GeSb2Te4, neutral Te vacancy (next to 6 Sb) in a sheet, 28-atom cell
functional: DFT (PBE)
remark: doubtful
ionization potential: 4.61 eV

Co3FeNi2P4 (Pm)
functional: DFT (r2SCAN)
density of states within about 0.4 eV of the Fermi level: 0.310 states/eV per atom
spin polarisation near the Fermi level: -26.39 %
largest spin moment on one atom: 0.976 μB

hexagonal In(0001) surface (P63/mmc, no. 194), slab thickness = 5.4 Å
functional: rSCAN
work function: 4.22 eV
measured: In (I4/mmm): work function = 4 eV

monoclinic CaPbHfTiO6 (Pm, no. 6)
functional: hybrid DFT (HSE06)
remark: doubtful: it includes the strain energy of another functional's geometry
energy of mixing from CaPbTi2O6 and CaPbHf2O6 in the Pmm2 structure: 9.859 meV/atom

trigonal WSSe (P-3m1, no. 164), sheet, 2L
functional: hybrid DFT (HSE06)
ionization potential: 4.88 eV

monoclinic In2Ge2O7(110) surface, slab thickness = 16.0 Å
functional: DFT (PBE)
surface energy: 0.77 J/m2

MgTiO3 (C2/m)
functional: DFT (PBE)
remark: without LO-TO splitting
highest zone-center phonon: 820 cm-1
measured: MgTiO3 (R-3): highest zone-centre phonon = 714 cm⁻¹ (powder, 293 K, Raman spectroscopy)

Pt3TeS2Se3, sheet
functional: DFT-LDA
electron affinity: 4.56 eV

monoclinic B3Al2As5(100) surface (C2, no. 5), slab thickness = 12.4 Å
functional: HSE06@PBE
theoretical band gap: 1.42 eV

monoclinic ordered Sn0.5Si0.25Ge0.25O2 (Pm, no. 6)
functional: GW (G₀W₀@PBEsol)
theoretical band gap: 2.85 eV

HfSnS4, (110) film, parent-cubic {100} orientation, with a thickness of about 8 Å
functional: HSE06@PBE
theoretical smallest direct gap: 1.810 eV

rhombohedral B4N3P (R-3m, no. 166), sheet, 5L
functional: PBE+D3(BJ)
remark: doubtful
electron affinity: 3.25 eV